tetragonal CoGeNiSi in #99, +3% biaxial strain in the (100) plane, other dimensions held / LDA / N(E) within ~0.2 eV of E$_F$ 0.522 states/eV per atom / avg. Fermi velocity v$_F$ 3.282 10⁵ m/s / E$_{strained}$ − E$_{unstrained}$ 26.41 meV atom⁻¹ / mean in-plane stress σ$_∥$ (positive = tensile) 11.12 GPa
orthorhombic FeHfP in #62 / PBE / E$_f$ -1.05 eV/atom
orthorhombic NbO$_6$Pb$_2$Sc in #25, -3% biaxial strain in the (010) plane, other dimensions held / PBEsol / reciprocal of the direction-averaged inverse hole effective mass 0.450 m_e / E$_{strained}$ − E$_{unstrained}$ 25.30 meV atom⁻¹ / mean in-plane stress σ$_∥$ (positive = tensile) -10.38 GPa
rhombohedral Li$_2$O$_6$TaV in #146, +3% uniaxial strain along [0001], other dimensions held / PBE / reciprocal of the direction-averaged inverse hole effective mass 1.925 m_e / E$_{strained}$ − E$_{unstrained}$ 5.338 meV atom⁻¹ / uniaxial stress (tension positive) 5.755 GPa
CrTaO3F2 in Cmcm / PBE+U / length of lattice vector a 3.390 angstrom / unit-cell parameter b 10.34 angstrom / c-axis lattice parameter 10.88 angstrom
rhombohedral AuF$_4$Sc in #166 / PW91 (remark: doubtful) / reciprocal of the direction-averaged inverse hole effective mass 4.629 m_e
monoclinic HfNb$_2$S$_8$Zr in #12 / PBE / E$_f$ -1.25 eV/atom
xenotime YPO4 in I41/amd, +6.75% shear strain between [100] and [001] / PBEsol / E$_{strained}$ − E$_{unstrained}$ 12.36 meV atom⁻¹ / shearing stress 4.915 GPa
rhombohedral IMg$_2$P in #160 / r2SCAN+D3(BJ) / V/N 29.4 Å³ per atom
hexagonal Au$_3$PtTh$_2$ in #187 / PBEsol / E$_f$ -0.79 eV/atom
orthorhombic GeSi in #51, +3.6% uniaxial strain along [001], other dimensions held / PET-MAD-S 1.6 (machine-learned potential) (remark: without LO-TO splitting) / top zone-centre optical mode 460 cm-1 [measured: Si0.5Ge0.5 (diamond-type random alloy, Fd-3m): highest zone-centre phonon = 490 cm⁻¹ (film, 300 K, Raman scattering)]
rhombohedral C$_4$Si$_5$Sn in #160 / GFN1-xTB (tight binding) / V/N 14.4 Å³ per atom
ZnRuP2 in R3m / PBEsol / V/N 18.4 Å³ per atom
tetragonal GaInS$_2$ in #123 / SCAN / V/N 20.1 Å³ per atom
tetragonal In$_5$N$_8$Sc$_3$ in #111 / SevenNet-l3i5 (machine-learned potential) / minimum optical phonon frequency ω$_{min}$ at the Γ point (imaginary modes negative) 84.33 cm-1
orthorhombic PdSi$_3$TiZr in #38 / PBEsol / density ρ 5.832 g cm⁻³ / mean nearest-neighbour distance 2.604 angstrom / length of lattice vector a 3.750 angstrom / unit-cell parameter b 3.727 angstrom / c-axis lattice parameter 13.44 angstrom / average Pd-site bond length (12 nearest neighbors) 2.759 angstrom
hexagonal Br$_3$LiNb in #194 / SevenNet-l3i5 (machine-learned potential) (remark: doubtful: it relaxed to a cell whose proportions differ from the given one's by over 8%; without LO-TO splitting) / top zone-centre optical mode 384 cm-1
Cd4SeSTe2 in P4/mmm / r2SCAN / density ρ 6.769 g cm⁻³ / mean nearest-neighbour distance 2.922 angstrom / length of lattice vector a 5.852 angstrom / c-axis lattice parameter 5.843 angstrom / average Cd-site bond length (6 nearest neighbors) 2.925 angstrom
tetragonal GeMgO$_2$ in #129 / vdW-DF-cx / V/N 15.5 Å³ per atom
orthorhombic AsMg$_3$P in #25 / r2SCAN / V/N 22.8 Å³ per atom
orthorhombic tridymite (silica) in #20 / HSE06+D3(BJ)-ATM / calculated electronic band gap 7.36 eV [measured: SiO2 (quartz, P3121): band gap = 9.0 eV (approximate)]
monoclinic zirconium titanate (ZrTiO$_4$) in #13 / PBE (remark: doubtful) / reciprocal of the direction-averaged inverse hole effective mass 1.745 m_e
AuTa in P4/mmm, on the lattice of AuCu / PBEsol / second-order elastic constant C$_{13}$ 469.5 GPa / second-order elastic constant C$_{33}$ 630.4 GPa / second-order elastic constant C$_{44}$ 277.6 GPa / Hill-averaged Poisson ratio 0.375 / longitudinal sound speed in the polycrystalline material 5.367 km s⁻¹ / transverse elastic wave velocity in the polycrystal 2.400 km s⁻¹
hexagonal GeNi$_4$Sn in #187 / SevenNet-l3i5 (machine-learned potential) / second-order elastic constant C$_{44}$ 8.96 GPa / Hill-averaged Poisson ratio 0.455
tetragonal C$_2$SiSn in #115, +1% biaxial strain in the (100) plane, other dimensions held / PBEsol / minimum optical phonon frequency ω$_{min}$ at the Γ point (imaginary modes negative) 228.7 cm-1 / relative permittivity ε$_r$ (electronic contribution, averaged over directions) 8.629 / directionally averaged long-wavelength refractive index 2.938
MnBi in P63/mmc, +2.4% biaxial strain in the (0001) plane / SevenNet-l3i5 (machine-learned potential) / V/N 24.0 Å³ per atom [measured: unstrained MnBi (P63/mmc): volume = 24.50 Å³/atom (diffraction)]
rhombohedral Pb$_2$SSe in #166, +3% uniaxial strain along [0001] / PBE / V/N 28.7 Å³ per atom
cubic Si$_5$Sn$_3$ in #215 / LDA / V/N 24.7 Å³ per atom
PdGeAs in F-43m / MACE-MPA-0 (machine-learned potential) / G$_{VRH}$ 11.48 GPa / Young's modulus E in the Hill approximation 32.94 GPa / second-order elastic constant C$_{11}$ 109.1 GPa / second-order elastic constant C$_{12}$ 70.55 GPa / second-order elastic constant C$_{44}$ 8.01 GPa / Hill-averaged Poisson ratio 0.434
tetragonal GeVZn$_2$ in #123 / PBEsol / E$_f$ -0.03 eV/atom
monoclinic CN$_2$Nb$_4$Si in #12, +1.5% biaxial strain in the (001) plane / LDA / V/N 13.3 Å³ per atom
triclinic Ge$_2$O$_8$SiSn in #2, -0.5% biaxial strain in the (001) plane / PBE / reciprocal of the direction-averaged inverse hole effective mass 1.392 m_e / E$_{strained}$ − E$_{unstrained}$ 0.677 meV atom⁻¹ / mean in-plane stress σ$_∥$ (positive = tensile) -1.923 GPa